DFT results

At the AM05 level, orthorhombic lithium hydrogen sulfide (LiHS) (Pmc2_1) shows an energy relative to the Pcca phase of -0.040 meV per atom.
At the PBE level, monoclinic ScGa3Al4N8 (Pm) (remark: doubtful: it includes the strain energy of another functional's geometry) shows an E_form of -1.2 eV/atom.
At the PET-OMAD-S (machine-learned potential) level, gallium(III) nitride (GaN) (uniaxially strained by +2% along [0001]) shows a V/N of 12 Å^3/atom. As measured, unstrained GaN (P63mc) has a volume of 11.52 Å³/atom (diffraction).
At the rSCAN level, 2H-SiC (P63mc) (started as wurtzite) (remark: doubtful: it includes the strain energy of another functional's geometry) shows an E_form of -0.4 eV/atom. In the lab, SiC (phase not stated) shows a formation enthalpy of -65.3 kJ/mol (298 K, marked uncertain).
According to SevenNet-l3i5 (machine-learned potential), orthorhombic Pb2LaNbO6 (Pmm2) has an E_form of -2.2 eV/atom.
According to PET-MAD-S 1.6 (machine-learned potential), trigonal MoReS4 (P-3m1) (remark: doubtful: it includes the strain energy of another functional's geometry) has an E_form of -0.7 eV/atom.
According to PBEsol, trigonal MgZnPI (P3m1) (P = 2 GPa) has a lowest ω_opt(Γ) (< 0 if imaginary) of 57.11 1/cm.
According to rev-vdW-DF2, trigonal Sn2Si4C3Ge3 (P3m1) has a V/N of 17 Å^3/atom.
At the LDA level, beta-tin(II) sulfide (Cmcm) (uniaxially strained by +1.6% along [001]) (remark: doubtful) shows a computed band gap of 0.4 eV. In the lab, unstrained SnS (Pnma) shows a band gap of 1.09 eV (300 K, indirect).
At the PBE level, monoclinic HfNb2N3 (P2/m) (P = 10 GPa) shows a V/N of 11 Å^3/atom.
At the PET-OMAD-S (machine-learned potential) level, alpha-sodium disulfide (P = 2 GPa) (remark: without LO-TO splitting) shows a highest Γ-point phonon frequency of 473 1/cm. Measurements on NaS (P63/mmc) at ambient pressure find a highest zone-centre phonon of 450 cm⁻¹ (powder, Raman).
According to PBE, Ti3VO8 (P-4m2) (-1.5% uniaxial strain along [001]) has a lattice parameter a of 3.803 Å, a unit cell dimension c of 9.486 Å, a density of 3.903 g cm⁻³, a mean distance to the closest neighbouring atom of 1.940 Å, a minimum distance from O to its nearest neighbors of 1.929 Å and a distance from O to its farthest first-shell neighbor of 2.014 Å.